Calculated properties

compound; space group; system; observed; functional; remark; atomic volume [Å³ per atom]
Mo3ZrS7Te; Pm, No. 6; -; -; optPBE-vdW; -; 20.7
KScSSe; R3m, No. 160; -; -; DFT-PBEsol; -; 23.8
Nb4Ni3; P6/mmm; -; -; DFT-PBEsol; -; 14.3
Co4Cu3; I4/mmm; -2% uniaxial strain along [100]; -; MEAM (force field); -; 11.4
Si3Ge4; C2/m, No. 12; -; -; Tersoff (force field); -; 21.5
RbNbCl6; C2/m, No. 12; -; -; DFT-PBEsol; doubtful: it relaxed to a cell whose proportions differ from the given one's by over 8%; 28.1
KIn3I4; Cmmm, No. 65; -; -; DFT (LDA); -; 37.9
BaSnO3; R-3; at 10 GPa; BaSnO3 (Pm-3m) at ambient pressure: volume = 13.87 Å³/atom (diffraction); DFT-r2SCAN; -; 14.9
VSn2Se6; P-31m, No. 162; -; -; BEEF-vdW; "not the ground state; doubtful"; 26.4
MnRu2PtNi4; P4/mmm, No. 123; -; -; DFT-PBEsol; -; 11.9
Ga4Al4AsPSb6; Cm, No. 8; pressurized to 1.5 GPa; -; PET-OMat-S (machine-learned potential); -; 27.5
CrAu5; C2/m, No. 12; -; -; DFT-PBEsol; -; 16.6
Ga4BPAs4; Imm2, No. 44; -; -; DFT-r2SCAN; -; 20.3
TaSiGe; P3112, No. 151; -2.4% axial strain in the [0001] direction; -; HSE03; -; 15.0
Pd5NiGe4; Pm, No. 6; -0.75% axial strain in the [100] direction; -; HSE12s; -; 15.3
C3H3BrN2Se3; P21/m, No. 11; -; -; rVV10; -; 17.1